First-principles data

Experiment gives UO2F2 (R-3m) a = 4.192 Å (UO2F2 type) and a density of 6.37 g/cm³ (computed from X-ray data). Calculations on UO2F2 (uranyl fluoride) (R-3m) with r2SCAN+D3(BJ) yield an a of 4.213 Å, a c lattice constant of 15.35 Å, a density of 6.503 g cm⁻³, an average nearest-neighbor distance of 2.021 Å and an average layer-to-layer distance of 5.116 Å.

With r2SCAN, we obtain for P4TaTi3 (C2) an average distance d_avg from Ti to the 6 nearest atoms of 2.522 Å and an average distance d_avg from Ta to the 6 nearest atoms of 2.529 Å.

With r2SCAN, we obtain for NbWCo10Pt2Al2 (Imm2) an average distance d_avg from W to the 12 nearest atoms of 2.598 Å.

With r2SCAN+SOC, we obtain for Br6LiRb2Rh (P-3m1) (remark: doubtful: it includes the strain energy of another functional's geometry) a formation energy from the elements of -1.51 eV/atom.

Calculations on Br2CaHg (R-3m) with PBEsol yield a frequency of the lowest Γ-point optical mode (negative values denote imaginary frequencies) of 14.81 cm-1.

As measured, undoped Cu2ZnGeS4 (I-4) has a band gap of 2.25 eV (single crystal, spectroscopic ellipsometry at room temperature). With TASK, we obtain for Sc replacing Zn (ScZn) in kesterite copper zinc germanium sulfide (I-4) (1 in 5) a calculated largest energy gap near the Fermi level of 1.218 eV and a calculated energy of the lowest unoccupied state relative to the highest occupied state of 0.000 eV.

Calculations on Al2Ga2N3P(11-20) surface (R3m) (8.2 Å film) with r2SCAN+SOC (remark: doubtful: it includes the strain energy of another functional's geometry) yield an E_surf of 0.98 J/m².

Calculations on LaPRh(110) surface (I41md) (5.8 Å film) with HSE06 (remark: doubtful: it includes the strain energy of another functional's geometry) yield an E_surf of 1.16 J/m².

Calculations on C substituting for N in Sc3AlN2 (P63/mmc) (1 in 16) with r2SCAN yield an a of 3.204 Å, a c lattice constant of 19.75 Å, an average distance from the dopant site to its 6 nearest neighbors of 2.245 Å and a relative change in mean atomic volume of 0.707 %.

With r2SCAN, we obtain for GeSi9Sn4 (Cm) a density of states N(E) averaged over approximately EF ± 0.4 eV of 0.156 states/eV per atom.

With vdW-DF-C09, we obtain for CoNiSi (Pnma) a density of states N(E) averaged over approximately EF ± 0.4 eV of 0.799 states/eV per atom.

Calculations on P replacing O (PO) (2-fold site) in hexagonal potassium lithium sulfate (1 in 24) with PBEsol yield a total spin moment ms of the cell of 1 Bohr magnetons and a max. atomic spin moment ms of 0.346 Bohr magnetons.

Calculations on MgPbS2(100) surface (C2/m) (5.6 Å film) with PBEsol yield an E_surf of 0.21 J/m².

Calculations on AlGaTi(001) surface (I41/amd) (18.0 Å film) with LDA yield an E_vac − EF of 4.38 eV.

Calculations on AlNiTh(10-10) surface (P-62m) (6.0 Å film) with r2SCAN yield an E_surf of 1.60 J/m².

Calculations on a (101)-oriented slab of Co2MoTi3 (about 9 Å thick ({310} on the underlying cubic axes), with Ir for the outermost Co) with r2SCAN yield a density of states N(E) averaged over approximately EF ± 0.2 eV of 0.704 states/eV per atom, a spin polarisation of the electronic states near the Fermi level of 32.09 % and a max. atomic spin moment ms of 1.431 Bohr magnetons.

Calculations on CsKO(001) surface (C2/m) (13.5 Å film) with HSE06 yield a calculated min. direct gap of 1.446 eV.

With PBEsol, we obtain for CrGaTa3V3 (R3) a polycrystalline longitudinal sound velocity of 5.204 km s⁻¹, a transverse sound velocity vt of the polycrystalline aggregate of 2.681 km s⁻¹ and a Debye temperature ΘD from the average sound velocity of 364.7 K.

Calculations on Cu4Mg2SiGeSe3S5 (Cm) with PBEsol yield a formation energy from the elements of -0.61 eV/atom.

With LDA, we obtain for In replacing Sn (InSn) in Ga2MgN4Sn (I-42m) (1 in 4) a calculated energy of the lowest unoccupied state relative to the highest occupied state of 0.000 eV.

With LDA, we obtain for Ag2GeMgSe4(100) surface (I-4) (11.9 Å film) an ionization potential (IP) of 6.06 eV.

With LDA, we obtain for TiFeCoSn (F-43m) a density of states N(E) averaged over approximately EF ± 0.2 eV of 0.602 states/eV per atom, a mean Fermi velocity ⟨vF⟩ of 2.131 10⁵ m/s, a spin polarisation of the electronic states near the Fermi level of 82.47 % and a max. atomic spin moment ms of 0.690 Bohr magnetons.

With PBEsol, we obtain for VNi2Si3 (P-4m2) a G_Hill of 70.87 GPa, a Young's modulus (Voigt–Reuss–Hill average) of 186.9 GPa, an elastic constant C11 of 289.8 GPa, an elastic constant C12 of 70.53 GPa, an elastic constant C13 of 140.5 GPa and an elastic constant C33 of 269.1 GPa.

With PBEsol, we obtain for a neutral Zr vacancy in HfZrN2 (Pmmn) (32-atom cell, from the pure elements) a ΔEf of 4.33 eV.

With HSE06, we obtain for CaZn(110) surface (Pm-3m) (5.1 Å film) a density of states N(E) averaged over approximately EF ± 0.2 eV of 0.645 states/eV per atom.

With HSEsol, we obtain for O replacing N (ON) in HfNTi (P3m1) (1 in 9) a density of states N(E) averaged over approximately EF ± 0.4 eV of 0.508 states/eV per atom.

With PET-OMat-S (machine-learned potential), we obtain for AlHfNiPd (P63mc) a bulk modulus B of 147 GPa.

Calculations on Al5As4InP2 (P1) with MACE-MPA-0 (machine-learned potential) yield a volume of 23.3 Å^3/atom.

With HSE06, we obtain for a neutral vacant N site (VN) in Ge3NZr5 (P63/mcm) (36-atom cell) a density of states N(E) averaged over approximately EF ± 0.4 eV of 0.368 states/eV per atom.

Calculations on Sr substituting for Ba (4-fold site) in Ba5As2 (C2/c) (5% Sr) with r2SCAN+D3(BJ) yield a density of states N(E) averaged over approximately EF ± 0.4 eV of 0.830 states/eV per atom.

Calculations on Pt replacing Co (PtCo) (next to 4 Co, 4 Fe and 4 Mn) in Co2Fe3Mn3Ni4 (P4mm) (25% Pt) with PBEsol yield an a of 2.459 Å, a c lattice constant of 21.30 Å, an average distance from the dopant site to its 12 nearest neighbors of 2.522 Å and a relative change in mean atomic volume of 2.446 %.

Calculations on Be2Se3Zn(010) surface (Cc) (16.9 Å film) with HSE06 yield an ionization potential (IP) of 6.38 eV.